We ran PBEsol on HgB2TiO6 (R-3) (+1.5% biaxial strain in the (0001) plane, other dimensions held) and found that its mean distance to the nearest neighbour is 1.549 Å, its shortest distance from B to its first shell of neighbours is 1.386 Å and its longest distance from B to its first shell of neighbours is 1.386 Å.
When NbTiHfN₃ (P3m1) is calculated with optB88-vdW, the lowest optical phonon at the zone centre (negative if imaginary) is 120.8 cm⁻¹.
When Mg2TiGeO6 (R3) is calculated with SevenNet-l3i5+D3(BJ) (machine-learned potential), the energy of formation is -2.6 eV per atom.
When bronze-phase TiO₂ (under uniaxial strain of +1.2% in the [001] direction) is calculated with GFN1-xTB (tight binding), the energy relative to the unstrained cell is 0.902 meV/atom and the uniaxial stress, positive in tension is 2.216 GPa.
When SnHfCl₈ (P2) is calculated with PBE+D3(BJ) (remark: doubtful), the hole mass (harmonic mean over directions) is 2.481 m_e.
We ran r²SCAN on Mg₇HgTe₈ (Pm) and found that its volume is 34 Å³ per atom.
When CdHgS₂ (P6₃mc) is calculated with PBEsol, the density is 6.221 g/cm³, the mean distance to the nearest neighbour is 2.534 Å, the lattice constant a is 4.148 Å, the lattice constant c is 13.51 Å and the mean distance from the Cd site to its 4 nearest neighbours is 2.531 Å.
We ran PBEsol on Ba2SrSn3O9 (P2/m) (on the lattice of Ba2SrTi3O9) (remark: doubtful) and found that its hole mass (harmonic mean over directions) is 1.165 m_e.
In the lab, SiO2 (P43212) shows a = 4.979, c = 6.95 Å (301 K, diffraction) and a density of 2.3 g/cm³ (cristobalite, tetragonal). When α-cristobalite SiO₂ is calculated with PBEsol, the lattice constant a is 5.014 Å, the density is 2.276 g/cm³, the mean distance to the nearest neighbour is 1.630 Å and the shortest distance from Si to another atom is 1.630 Å.
Experimentally, CdO (Fm-3m) has a volume of 12.95 Å³/atom (diffraction). When CdO (F-43m) is calculated with PBEsol, the volume is 16 Å³ per atom.
As measured, RuBaO3 (3C cubic perovskite, Pm-3m) at ambient pressure has a saturation moment per atom of 0.16 μB. When cubic perovskite RuBaO₃ (pressure: 4 GPa) is calculated with PBEsol (remark: doubtful), the net moment is 0.2 μB per atom.
When CdMn₇O₁₂ (Im3̄) is calculated with PBE+U, the largest spin moment on one atom is 4.010 μB.
We ran rigid-ion Morse (force field) on BaSrTi2O6 (P4/mmm) (-1% uniaxial strain along [001]) and found that its volume is 12 Å³ per atom.
When TaHfGe₂Si₂ (C2) (at the lattice parameters of TiTaGe₂Si₂) is calculated with PBEsol, the mean distance to the nearest neighbour is 2.570 Å and the mean distance from the Hf site to its 14 nearest neighbours is 2.881 Å.
When InScMn2O6 (P-3m1) (-3.6% biaxial strain in the (0001) plane) is calculated with LDA, the calculated band gap is 0.0 eV.
We ran PBE+D3(BJ) on BiTaTe4 (P-6m2) and found that its lattice constant a is 3.676 Å, its lattice constant c is 14.41 Å, its density is 8.867 g/cm³ and its mean distance to the nearest neighbour is 2.965 Å.
When Al₃BN₄ (Pm) (pressure: 6 GPa) is calculated with PET-OMat-S+D3(BJ) (machine-learned potential), the volume is 9 Å³ per atom.
We ran PET-MAD-S 1.6 (machine-learned potential) on a 2D form of Sn₃Ge₅S₄Se₄ (both in-plane lattice constants changed by +1%) (remark: doubtful: it relaxed to a cell whose proportions differ from the given one's by over 8%) and found that its energy relative to the unstrained cell is 1.139 meV/atom and its mean in-plane stress, positive in tension is 0.803 N/m.
In experiments on Al2O3 (C2/m), a = 11.86, c = 5.63 Å (powder, X-ray diffraction, on the paper's own axes). In experiments on unstrained Al2O3 (θ, C2/m), the density is 3600 kg/m³, or 3.6 g/cm³ (approximate value). When theta-Al₂O₃ (+2% biaxial strain parallel to (001)) is calculated with PBE, the lattice constant a is 12.17 Å, the lattice constant b is 3.000 Å, the lattice constant c is 5.626 Å, the density is 3.403 g/cm³, the mean distance to the nearest neighbour is 1.812 Å and the shortest distance from O to its first shell of neighbours is 1.772 Å.
We ran r²SCAN on VBiSe₄ (Cmcm) and found that its density is 5.089 g/cm³, its mean distance to the nearest neighbour is 2.343 Å, its lattice constant a is 9.256 Å, its lattice constant b is 8.149 Å, its lattice constant c is 9.964 Å and its mean distance from the V site to its 4 nearest neighbours is 2.278 Å.
We ran SevenNet-l3i5+D3(BJ) (machine-learned potential) on AlGaB₂N₄ (Amm2) (uniaxial strain ∥ [100]: +2%, transverse dimensions constant) and found that its energy relative to the unstrained cell is 5.255 meV/atom and its uniaxial stress, positive in tension is 9.927 GPa.
We ran MACE-MPA-0 (machine-learned potential) on AlGa₂In₃N₆ (Cm) ([001]–[010] shear strain: +2.4%) and found that its energy relative to the unstrained cell is 1.474 meV/atom and its shear stress is 1.449 GPa.
When Al₄PSbAs₂ (I4̄) (+0.8% biaxial strain parallel to (001)) is calculated with GFN1-xTB (tight binding), the energy relative to the unstrained cell is 0.682 meV/atom and the mean in-plane stress, positive in tension is 0.610 GPa.
We ran PBE on Co₃IrSi₄ (R3) and found that its shear modulus (Hill average) is 96.62 GPa, its Young's modulus (Hill average) is 253.6 GPa, its elastic constant C11 is 347.5 GPa, its elastic constant C12 is 159.4 GPa, its elastic constant C13 is 156.0 GPa and its elastic constant C33 is 391.6 GPa.
When TiMoSr₂O₆ (P4/mmm) is calculated with LDA, the density of states within about 0.2 eV of the Fermi level is 0.241 states/eV per atom.
We ran PBE+D3(BJ) on Bi₄Sb₂Te₉ (C2/m) and found that its shortest distance from Bi to its first shell of neighbours is 3.063 Å and its longest distance from Bi to its first shell of neighbours is 3.243 Å.
When V₃ZrSi₄ (Pm) is calculated with PET-MAD-S 1.6 (machine-learned potential), the energy of formation is -0.5 eV per atom.
We ran PBEsol on SnCa₂O₄ (Pbam) and found that its longest distance from Ca to its first shell of neighbours is 2.765 Å.
Measurements on Mo (Im-3m) find a volume of 15.59 Å³/atom (diffraction). When Mo is calculated with r²SCAN, the volume is 16 Å³ per atom.
We ran rSCAN on Tl₃AsS₃ (R3m) (-1% biaxial strain parallel to (112̄0)) and found that its hole mass (harmonic mean over directions) is 0.396 m_e.
When NiCo₂Mn₃ (P4/mmm) is calculated with SevenNet-l3i5 (machine-learned potential), the shear modulus (Hill average) is 81.26 GPa, the Young's modulus (Hill average) is 181.5 GPa, the elastic constant C11 is 142.6 GPa, the elastic constant C12 is 50.31 GPa, the elastic constant C13 is 48.95 GPa and the elastic constant C33 is 129.2 GPa.
When Ba₃BPO₃ (P6₃/mmc) (-1% biaxial strain parallel to (0001)) is calculated with PBE, the energy relative to the unstrained cell is 1.733 meV/atom and the mean in-plane stress, positive in tension is -1.214 GPa.